Computed values

| compound | space group | system | measured | functional | remark | result |
|---|---|---|---|---|---|---|
| CsCl-type CoTi | - | - | a = 2.991 Å (bcc, X-ray diffraction) | PBE | doubtful | lattice constant a 2.969 Å; density 6.776 g/cm³; mean distance to the nearest neighbour 2.571 Å |
| rhombohedral Al₃In₂Sc₂N₇ | R3m | (0001) biaxial strain, ε = +3% | - | PBEsol | - | lattice constant a 3.171 Å; lattice constant c 52.38 Å; density 5.446 g/cm³; mean distance to the nearest neighbour 2.186 Å; shortest distance from Al to its first shell of neighbours 2.129 Å; longest distance from Al to its first shell of neighbours 2.164 Å |
| rhombohedral cadmium tin phosphide | R3m | -0.75% [0001] uniaxial strain | unstrained CdSnP2 (chalcopyrite, I-42d): density = 4.85 g/cm³ (298 K, X-ray) | PBEsol | - | lattice constant a 4.174 Å; lattice constant c 20.06 Å; density 4.824 g/cm³; mean distance to the nearest neighbour 2.497 Å; shortest distance from Cd to its first shell of neighbours 2.484 Å; longest distance from Cd to its first shell of neighbours 2.615 Å |
| YGaAl2N4 | P-42m | +0.5% uniaxial strain along [001] | - | PBEsol | - | lattice constant a 4.591 Å; lattice constant c 4.702 Å; density 4.500 g/cm³; mean distance to the nearest neighbour 1.971 Å; shortest distance from Ga to its first shell of neighbours 2.001 Å; longest distance from Ga to its first shell of neighbours 2.001 Å |
| monoclinic ZnCd₂MgTe₄ | Pm | at p = 3 GPa | - | r2SCAN | - | lattice constant a 7.704 Å; lattice constant b 4.442 Å; lattice constant c 7.721 Å; density 5.500 g/cm³; mean distance to the nearest neighbour 2.681 Å; shortest distance from Zn to its first shell of neighbours 2.617 Å |
| SnGe4SiN8 | R3m | - | - | PBEsol | - | lattice constant a 5.876 Å; lattice constant c 14.34 Å; density 6.380 g/cm³; mean distance to the nearest neighbour 1.929 Å |
| orthorhombic NiGe | Pnma | +2% biaxial strain in the (001) plane | NiGe (Pnma): a = 5.4, b = 3.45, c = 5.85 Å (powder, X-ray diffraction, on the paper's own axes) | PBEsol | - | lattice constant a 5.404 Å; lattice constant b 3.529 Å; lattice constant c 5.585 Å; density 8.190 g/cm³; mean distance to the nearest neighbour 2.336 Å; shortest distance from Ge to its first shell of neighbours 2.336 Å |
| pre-perovskite PTO | - | +1% [001] uniaxial strain | unstrained PbTiO3 (I4/m): a = 12.385, c = 3.82 Å (293 K, synchrotron powder diffraction); unstrained PbTiO3 (perovskite, P4mm): density = 8.014 g/cm³ (from unit-cell volume) | PBE | - | lattice constant a 12.64 Å; lattice constant c 3.832 Å; density 6.579 g/cm³; mean distance to the nearest neighbour 1.930 Å; shortest distance from Ti to its first shell of neighbours 1.776 Å; longest distance from Ti to its first shell of neighbours 1.978 Å |
| Li4SrSe2I2 | P4/mmm | - | - | PBEsol | - | lattice constant a 4.682 Å; lattice constant c 11.25 Å; density 3.548 g/cm³; mean distance to the nearest neighbour 2.677 Å |
| trigonal Ti₂Si₃C₅ | P3m1 | at p = 4 GPa | - | r2SCAN | - | lattice constant a 3.151 Å; lattice constant c 13.04 Å; density 3.555 g/cm³; mean distance to the nearest neighbour 1.904 Å; shortest distance from Ti to its first shell of neighbours 1.967 Å; longest distance from Ti to its first shell of neighbours 2.077 Å |
| γ-HMnO₂ | P2₁/c | - | a = 5.3, b = 5.278, c = 5.307 Å (on the paper's own axes), density = 4.32 g/cm³ (manganite, average for natural mineral samples) | r2SCAN | - | lattice constant a 5.276 Å; lattice constant b 5.253 Å; lattice constant c 5.317 Å; density 4.346 g/cm³; mean distance to the nearest neighbour 1.372 Å; β of the conventional cell 114.2 ° |
| rock-salt titanium mononitride | Fm3̄m | +0.8% [111] uniaxial strain | unstrained TiN (Fm-3m): a = 4.24 Å, density = 5.43 g/cm³ (theoretical density) | PBEsol | - | lattice constant a 4.212 Å; density 5.501 g/cm³; mean distance to the nearest neighbour 2.106 Å; shortest distance from Ti to its first shell of neighbours 2.106 Å; longest distance from Ti to its first shell of neighbours 2.106 Å; mean transverse strain -0.202 % |
| trigonal Al₂LuYO₆ | P3̄m1 | - | - | PBE | - | lattice constant a 3.440 Å; lattice constant c 11.52 Å; density 5.820 g/cm³; mean distance to the nearest neighbour 1.944 Å |
| rhombohedral MoWTaN₃ | R3 | (0001) biaxial strain, ε = -0.75% | - | PBE | - | lattice constant a 4.992 Å; lattice constant c 8.650 Å; density 13.42 g/cm³; mean distance to the nearest neighbour 2.194 Å; shortest distance from N to its first shell of neighbours 2.191 Å; longest distance from N to its first shell of neighbours 2.209 Å |
| rhombohedral Cd₅STe₄ | R3m | -1.6% [112̄0] uniaxial strain | - | PBEsol | - | lattice constant a 4.506 Å; lattice constant c 55.33 Å; density 5.724 g/cm³; mean distance to the nearest neighbour 2.717 Å; shortest distance from Te to its first shell of neighbours 2.780 Å; longest distance from Te to its first shell of neighbours 2.814 Å |
| HfTa3O8 | Immm | at 3 GPa | - | PBE | - | lattice constant a 6.003 Å; lattice constant b 6.887 Å; lattice constant c 7.002 Å; density 9.744 g/cm³; mean distance to the nearest neighbour 2.028 Å; mean distance from the Ta site to its 6 nearest neighbours 2.051 Å |
| trigonal Ti₃CN₂ | P3̄m1 | (0001) biaxial strain, ε = +0.8% | - | PBE | - | lattice constant a 3.050 Å; lattice constant c 7.375 Å; density 5.134 g/cm³; mean distance to the nearest neighbour 2.135 Å; shortest distance from Ti to its first shell of neighbours 2.130 Å; longest distance from Ti to its first shell of neighbours 2.171 Å |
| monoclinic K₆Si₂O₇ | P2₁/c | - | - | r2SCAN | - | lattice constant a 6.442 Å; lattice constant b 8.878 Å; lattice constant c 10.87 Å; density 2.624 g/cm³; mean distance to the nearest neighbour 2.059 Å; β of the conventional cell 124.9 ° |
| rhombohedral TiSc₂PbO₆ | R32 | at p = 6 GPa | - | r2SCAN | - | lattice constant a 5.532 Å; lattice constant c 13.87 Å; density 5.976 g/cm³; mean distance to the nearest neighbour 1.964 Å |
| hexagonal In₂Ni₃Cu | P6̄m2 | (0001) biaxial strain, ε = -1% | - | PBEsol | - | lattice constant a 5.035 Å; lattice constant c 4.149 Å; density 8.556 g/cm³; mean distance to the nearest neighbour 2.476 Å; shortest distance from In to its first shell of neighbours 2.518 Å; longest distance from In to its first shell of neighbours 2.565 Å |
| trigonal GaIn₂PAs₂ | P3m1 | - | - | PBEsol | - | lattice constant a 4.155 Å; lattice constant c 10.20 Å; density 5.228 g/cm³; mean distance to the nearest neighbour 2.493 Å |
| orthorhombic molybdenum tetraboride | Immm | (001) biaxial strain, ε = -1% | unstrained MoB4 (hexagonal): density = 6.18 g/cm³ (theoretical density) | PBEsol | - | lattice constant a 2.913 Å; lattice constant b 4.903 Å; lattice constant c 5.771 Å; density 5.609 g/cm³; mean distance to the nearest neighbour 1.861 Å; shortest distance from B to its first shell of neighbours 1.776 Å |
| rhombohedral AlGaIn₂O₆ | R3 | - | - | PBE | - | lattice constant a 5.257 Å; lattice constant c 13.78 Å; density 6.377 g/cm³; mean distance to the nearest neighbour 1.974 Å |
| Mg2Ni3O8 | P63mc | - | - | PBEsol | - | lattice constant a 5.693 Å; lattice constant c 9.010 Å; density 4.632 g/cm³; mean distance to the nearest neighbour 1.878 Å |